1. ZnTi$_3$N$_2$ (space group P6$_3$/mmc): r2SCAN cell volume per atom 11.9 Å3/atom
2. Rb$_2$TeO$_4$ (space group I4/mmm): LDA theoretical band-gap energy 1.49 eV
3. SnFeLa$_2$ (space group Pnma): MACE-MPA-0 (machine-learned potential) (remark: doubtful: it relaxed to a cell whose proportions differ from the given one's by over 8%) minimum optical phonon frequency ω$_{min}$ at the Γ point (imaginary modes negative) 38.07 cm-1
4. Hf$_2$La$_2$O$_5$Se$_2$ (space group I4/mmm): PBEsol ΔE$_f$ -3.19 eV atom⁻¹
5. Au$_4$Hf (space group I4/m): PBEsol cell volume per atom 17.4 Å3/atom
6. AlPt$_2$Sc (space group Fm$\bar{3}$m): PBEsol cell volume per atom 15.8 Å3/atom
7. CdAgY (space group C2/m): SCAN+rVV10 ΔE$_f$ -0.40 eV atom⁻¹
8. C$_{20}$F$_{18}$ (space group C2): r2SCAN+D3(BJ) theoretical E$_g$^dir 3.556 eV
9. RhMnZr$_2$ (space group Immm): MACE-MPA-0 (machine-learned potential) transverse elastic wave velocity in the polycrystal 2.454 km s⁻¹, Debye temperature (elastic) 317.2 K
10. SO$_2$ (space group I4$_1$/amd): SevenNet-0 (machine-learned potential) (remark: doubtful: it includes the strain energy of another functional's geometry) ΔE relative to Aea2 1090 meV per atom
11. ZnPt$_4$Fe (space group P4/mmm), -4.5% biaxial strain in the (001) plane, other dimensions held: r2SCAN density of states within about 0.2 eV of the Fermi energy 0.441 states/eV per atom, spin polarisation near the Fermi level -24.46 %, maximum site-projected spin moment 3.204 Bohr magnetons, μ$_{orb}$ of the most magnetic element 0.045 Bohr magnetons, E$_{strained}$ − E$_{unstrained}$ 106.8 meV per atom, average in-plane stress (tensile positive) -29.92 GPa
12. ZnRu$_3$Si$_2$ (space group P4/mmm), at 9 GPa: r2SCAN cell volume per atom 12.3 Å3/atom
13. C$_9$H$_{11}$ClN$_2$O (space group P$\bar{1}$), at 0.5 GPa: r2SCAN+D3(BJ) cell volume per atom 9.4 Å3/atom [expt.: C9H11ClN2O (P-1) at ambient pressure: volume = 10.41 Å³/atom (293 K, diffraction)]
14. AlBN2 (space group R3m), on the lattice of GaBN2: PBEsol (remark: without LO-TO splitting) top zone-centre optical mode 972 cm-1
15. Hg$_3$PbSSe$_3$ (space group P3m1), -4.5% biaxial strain in the (0001) plane, other dimensions held: HSE06 theoretical band-gap energy 0.79 eV
16. NbBiSr$_2$O$_6$ (space group C2/m): MACE-MPA-0 (machine-learned potential) minimum optical phonon frequency ω$_{min}$ at the Γ point (imaginary modes negative) -51.16 cm-1
17. Sb$_6$MoO$_{12}$ (space group R$\bar{3}$): PET-OMAD-S (machine-learned potential) minimum optical phonon frequency ω$_{min}$ at the Γ point (imaginary modes negative) 51.01 cm-1
18. Y$_4$Sr$_4$Ba (space group I4/mmm): vdW-DF-cx cell volume per atom 39.1 Å3/atom
19. MoAl$_6$O$_{12}$ (space group R$\bar{3}$): PBEsol (remark: without LO-TO splitting) top zone-centre optical mode 846 cm-1
20. MoTaSi$_2$C$_4$ (space group P3m1): SCAN density of states within about 0.2 eV of the Fermi energy 0.398 states/eV per atom
21. Sn4Ge4SeSTe6 (space group Pm, #6), +2% biaxial (001) strain at constant perpendicular cell length: HSE06 theoretical band-gap energy 0.76 eV
22. Ru$_3$WHf$_2$Si$_3$ (space group Amm2): PET-OMat-S (machine-learned potential) bulk modulus B$_0$ 212 GPa
23. Zn2Si2Bi3Sb (space group C2): r2SCAN polycrystalline shear modulus in the Voigt-Reuss-Hill approximation 26.59 GPa, Young's modulus E in the Hill approximation 67.44 GPa, ν$_H$ 0.268, longitudinal wave speed c$_L$ in a polycrystal 3.579 km s⁻¹, transverse elastic wave velocity in the polycrystal 2.015 km s⁻¹, Debye temperature (elastic) 215.6 K
24. cubic SnMg$_2$: MS2 density of states within about 0.2 eV of the Fermi energy 0.060 states/eV per atom